{"formula": "MnPt7 intermetallic", "sg": "No. 123", "xc": "r2SCAN", "highest magnetic moment on any atom [μ_B]": 4.05, "saturation magnetisation μ_0M_s [T]": 0.00, "magnitude of the spin polarisation P at the Fermi energy [%]": 0.00, "energy of the lowest non-ferromagnetic order relative to the ferromagnetic state [meV per magnetic atom]": -14}
{"formula": "sodium barium iron arsenide NaBaFe4As4", "sg": "No. 65", "xc": "r2SCAN", "highest magnetic moment on any atom [μ_B]": 2.90, "saturation magnetisation μ_0M_s [T]": 0.00, "magnitude of the spin polarisation P at the Fermi energy [%]": 0.00, "energy of the lowest non-ferromagnetic order relative to the ferromagnetic state [meV per magnetic atom]": -250}
{"formula": "ScCrOS2", "sg": "No. 62", "xc": "r2SCAN", "highest magnetic moment on any atom [μ_B]": 2.44, "saturation magnetisation μ_0M_s [T]": 0.00, "energy of the lowest non-ferromagnetic order relative to the ferromagnetic state [meV per magnetic atom]": -2}
{"formula": "ScV2O6", "sg": "Cm", "xc": "r2SCAN+U", "highest magnetic moment on any atom [μ_B]": 0.70, "saturation magnetisation μ_0M_s [T]": 0.12, "energy of the lowest non-ferromagnetic order relative to the ferromagnetic state [meV per magnetic atom]": 2}
{"formula": "Zn2Cr5(PO4)6", "sg": "No. 2", "xc": "r2SCAN+rVV10", "highest magnetic moment on any atom [μ_B]": 3.08, "saturation magnetisation μ_0M_s [T]": 0.00, "energy of the lowest non-ferromagnetic order relative to the ferromagnetic state [meV per magnetic atom]": -12}
{"formula": "titanium zinc oxide Ti3ZnO", "sg": "No. 127", "xc": "r2SCAN", "highest magnetic moment on any atom [μ_B]": 0.38, "saturation magnetisation μ_0M_s [T]": 0.00, "magnitude of the spin polarisation P at the Fermi energy [%]": 0.00, "energy of the lowest non-ferromagnetic order relative to the ferromagnetic state [meV per magnetic atom]": -6}
{"formula": "NaFeO2", "sg": "P41212", "xc": "r2SCAN+U", "highest magnetic moment on any atom [μ_B]": 3.70, "saturation magnetisation μ_0M_s [T]": 0.00, "energy of the lowest non-ferromagnetic order relative to the ferromagnetic state [meV per magnetic atom]": -289, "experiment": "NaFeO2 (R-3m): saturation moment per atom 1.25 μB (in a saturating field, pulsed-field magnetization to 25 T); NaFeO2 (β, Pna21): ordered moment 4.2 μB (for Fe, 290 K)"}
{"formula": "Ti3V3Si2B", "sg": "No. 189", "xc": "r2SCAN", "remark": "the magnetic order is undecided", "highest magnetic moment on any atom [μ_B]": 0.76, "saturation magnetisation μ_0M_s [T]": 0.00, "magnitude of the spin polarisation P at the Fermi energy [%]": 0.00, "energy of the lowest non-ferromagnetic order relative to the ferromagnetic state [meV per magnetic atom]": -1}
{"formula": "barium iridium oxide Ba2Ir3O8", "sg": "No. 12", "xc": "r2SCAN", "highest magnetic moment on any atom [μ_B]": 0.30, "saturation magnetisation μ_0M_s [T]": 0.00}
{"formula": "triiron aluminide (Fe3Al)", "sg": "No. 139", "xc": "r2SCAN", "highest magnetic moment on any atom [μ_B]": 2.64, "saturation magnetisation μ_0M_s [T]": 1.78, "magnitude of the spin polarisation P at the Fermi energy [%]": 34, "energy of the lowest non-ferromagnetic order relative to the ferromagnetic state [meV per magnetic atom]": 150, "experiment": "Fe3Al (bcc, CsCl superlattice): ordered moment 2.14 μB (for Fe, Fe II site); Fe3Al (phase not stated): saturation magnetisation 1.4 T (13 wt% Al)"}
{"formula": "BaGd2S4", "sg": "Pnma", "xc": "r2SCAN", "remark": "the magnetic order is undecided", "highest magnetic moment on any atom [μ_B]": 6.96, "saturation magnetisation μ_0M_s [T]": 0.00, "energy of the lowest non-ferromagnetic order relative to the ferromagnetic state [meV per magnetic atom]": -1}
{"formula": "Gd2Os", "sg": "I4/mmm", "xc": "r2SCAN+rVV10", "highest magnetic moment on any atom [μ_B]": 7.11, "saturation magnetisation μ_0M_s [T]": 0.00, "magnitude of the spin polarisation P at the Fermi energy [%]": 0.00, "energy of the lowest non-ferromagnetic order relative to the ferromagnetic state [meV per magnetic atom]": -17}
{"formula": "barium manganese oxide BaMn6O12", "sg": "No. 12", "xc": "r2SCAN", "highest magnetic moment on any atom [μ_B]": 3.15, "saturation magnetisation μ_0M_s [T]": 0.00, "energy of the lowest non-ferromagnetic order relative to the ferromagnetic state [meV per magnetic atom]": -33}
{"formula": "YIr2O6", "sg": "P-31m", "xc": "r2SCAN", "highest magnetic moment on any atom [μ_B]": 0.63, "saturation magnetisation μ_0M_s [T]": 0.00, "energy of the lowest non-ferromagnetic order relative to the ferromagnetic state [meV per magnetic atom]": -9}
{"formula": "CaMn2Al10", "sg": "Fmmm", "xc": "r2SCAN", "highest magnetic moment on any atom [μ_B]": 2.64, "saturation magnetisation μ_0M_s [T]": 0.25, "magnitude of the spin polarisation P at the Fermi energy [%]": 23, "energy of the lowest non-ferromagnetic order relative to the ferromagnetic state [meV per magnetic atom]": 5}
{"formula": "Ti2O3", "sg": "C2/c", "xc": "r2SCAN+U", "remark": "the magnetic order is undecided", "highest magnetic moment on any atom [μ_B]": 0.64, "saturation magnetisation μ_0M_s [T]": 0.00}
{"formula": "quaternary Heusler MnCoNiSn", "xc": "r2SCAN", "highest magnetic moment on any atom [μ_B]": 3.79, "saturation magnetisation μ_0M_s [T]": 1.26, "magnitude of the spin polarisation P at the Fermi energy [%]": 40, "energy of the lowest non-ferromagnetic order relative to the ferromagnetic state [meV per magnetic atom]": 103, "experiment": "saturation moment per atom 1.2 μB (5 K, magnetisation isotherm to 50 kOe)"}
{"formula": "hafnium vanadium germanide HfVGe", "sg": "No. 139", "xc": "r2SCAN", "highest magnetic moment on any atom [μ_B]": 1.13, "saturation magnetisation μ_0M_s [T]": 0.00, "magnitude of the spin polarisation P at the Fermi energy [%]": 0.00, "energy of the lowest non-ferromagnetic order relative to the ferromagnetic state [meV per magnetic atom]": -32}
{"formula": "NbCrSi", "sg": "P-62m", "xc": "r2SCAN", "highest magnetic moment on any atom [μ_B]": 2.37, "saturation magnetisation μ_0M_s [T]": 0.58, "magnitude of the spin polarisation P at the Fermi energy [%]": 30, "energy of the lowest non-ferromagnetic order relative to the ferromagnetic state [meV per magnetic atom]": 57}
{"formula": "manganese rhodium sulfide Mn4RhS8", "sg": "No. 160", "xc": "r2SCAN", "highest magnetic moment on any atom [μ_B]": 3.97, "saturation magnetisation μ_0M_s [T]": 0.24, "magnitude of the spin polarisation P at the Fermi energy [%]": 100, "energy of the lowest non-ferromagnetic order relative to the ferromagnetic state [meV per magnetic atom]": -7}
{"formula": "Ni3Se4O10Cl2", "sg": "No. 12", "xc": "r2SCAN+U", "highest magnetic moment on any atom [μ_B]": 1.70, "saturation magnetisation μ_0M_s [T]": 0.08, "energy of the lowest non-ferromagnetic order relative to the ferromagnetic state [meV per magnetic atom]": -2}
{"formula": "Cs3Cr2Br9", "sg": "P63/mmc", "xc": "r2SCAN", "highest magnetic moment on any atom [μ_B]": 2.80, "saturation magnetisation μ_0M_s [T]": 0.00, "energy of the lowest non-ferromagnetic order relative to the ferromagnetic state [meV per magnetic atom]": -1}
{"formula": "Fe13Pt3 intermetallic", "sg": "No. 38", "xc": "r2SCAN", "highest magnetic moment on any atom [μ_B]": 3.03, "saturation magnetisation μ_0M_s [T]": 2.21, "magnitude of the spin polarisation P at the Fermi energy [%]": 50, "energy of the lowest non-ferromagnetic order relative to the ferromagnetic state [meV per magnetic atom]": 87}
{"formula": "NiIr3 intermetallic", "sg": "No. 139", "xc": "r2SCAN+rVV10", "highest magnetic moment on any atom [μ_B]": 0.72, "saturation magnetisation μ_0M_s [T]": 0.27, "magnitude of the spin polarisation P at the Fermi energy [%]": 16, "energy of the lowest non-ferromagnetic order relative to the ferromagnetic state [meV per magnetic atom]": 15}